Calculated properties

HSE gives the AsNbO5(100) surface (P4/n) (9.9 Å film) an E_surf of 1.16 J m-2.

HISS predicts that the AlAs3Ga4N2(11-20) surface (R3m) (3.7 Å film) has a theoretical bandgap of 2.96 eV.

r²SCAN gives Al9Ir3MoPt3W8 (P1) a formation energy from the elements of -0.15 eV per atom.

HSE gives Co2Ga4Zr3 (C2/m) (remark: doubtful: it includes the strain energy of another functional's geometry) a formation energy from the elements of -0.44 eV per atom.

HSE predicts that the Al2NbRh(110) surface (P4/mmm) (6.2 Å film) has a work function φ of 4.39 eV.

HSE predicts that the (101) surface of Y2Ti2O5S2 (I4/mmm) (7.4 Å film) has a theoretical lowest direct band-gap energy E_dir of 2.406 eV. In the lab, bulk Y2Ti2O5S2 (Ruddlesden-Popper type layered perovskite, tetragonal, I4/mmm) shows a band gap of 1.9 eV (powder, UV-vis diffuse reflectance spectroscopy).

r²SCAN predicts that a neutral Nb-site vacancy (site 2 of 5) in Nb14RhTa (P4/mmm) (32-atom cell, from the pure elements) has a defect formation enthalpy ΔH_f of 2.19 eV.

r²SCAN predicts that the RhTi7(100) surface (Immm) (6.1 Å film) has an E_surf of 2.11 J m-2.

HSE predicts that a Mo-for-Ta substitution in AlNb2Ta (P4/mmm) (1 in 8) has a DOS within ~0.4 eV of E_F of 0.526 states/eV per atom.

BLYP predicts that a neutral Al-on-Y antisite defect in Al2CuYZn (I4mm) (25-atom cell) (remark: doubtful: the average over energy may be far from the value at the Fermi level itself, and can even change the other way) has a DOS within ~0.4 eV of E_F of 0.369 states/eV per atom.

optB88-vdW gives the CPRu2Y(100) surface (Cmcm) (3.7 Å film) a work function φ of 4.47 eV.

LDA predicts that Sc4P3S (Cmmm) has a DOS within ~0.4 eV of E_F of 0.254 states/eV per atom.

GGA-PBEsol gives a neutral Sn-site vacancy (next to 4 Ge) in Ge8SiSn3 (Pmm2) (24-atom cell, from the pure elements) a defect formation enthalpy ΔH_f of 2.38 eV.

r²SCAN gives a Se-for-O substitution (next to 1 Al) in Al2Ca3O6 (I4/mmm) (1 in 30) a ΔE_sub of 4.44 eV.

r²SCAN gives TiTaCr4 (F-43m) a DOS within ~0.4 eV of E_F of 0.662 states/eV per atom.

HSE gives the neutral O interstitial in Cd2MgSe6Zn3 (Cm) (36-atom cell) a theoretical largest energy gap near the Fermi level of 2.140 eV and a theoretical energy gap between occupied and unoccupied states of 2.140 eV.

r²SCAN gives the (11-20) surface of CsClF6 (R-3m) (11.4 Å film) an average nearest-neighbor distance ⟨d_NN⟩ of 1.956 Å, an extent of the slab's atomic coordinates along the surface normal of 11.35 Å and a closest atom–atom distance of 1.751 Å.

GGA-PBEsol predicts that C3Hf4Sb (P63/mmc) (remark: doubtful) has a DOS within ~0.4 eV of E_F of 0.330 states/eV per atom.

HSE predicts that a Zr-for-Mo substitution in BMo (C2/c) (1 in 14) has a DOS within ~0.4 eV of E_F of 0.332 states/eV per atom.

r²SCAN predicts that a sheet of Ti2PS2 (R-3m) (1 layer) has a theoretical bandgap of 0.00 eV.

GGA-PBEsol predicts that the BGaMn(110) surface (Cmmm) (11.1 Å film) has a DOS within ~0.2 eV of E_F of 0.375 states/eV per atom, a spin polarization near the Fermi level of 21.13 % and a highest spin moment of any atom of 2.311 Bohr magnetons.

r²SCAN predicts that a S-for-O substitution in Ba3OSi (Pnma) (1 in 8) has a theoretical largest energy gap near the Fermi level of 0.659 eV and a theoretical energy gap between occupied and unoccupied states of 0.659 eV. Measurements on undoped Ba3OSi (orthorhombic inverse perovskite, Pnma) find a band gap of 0.62 eV (ceramic, 300 K, diffuse reflectance).

rVV10 gives a neutral Ge vacancy (site 4 of 8) in Ge8SSe3Te4 (Pm) (32-atom cell, from the pure elements) a defect formation enthalpy ΔH_f of 1.06 eV.

HSE gives the GaNi4Ta(010) surface (C2/m) (11.7 Å film) a work function φ of 4.64 eV.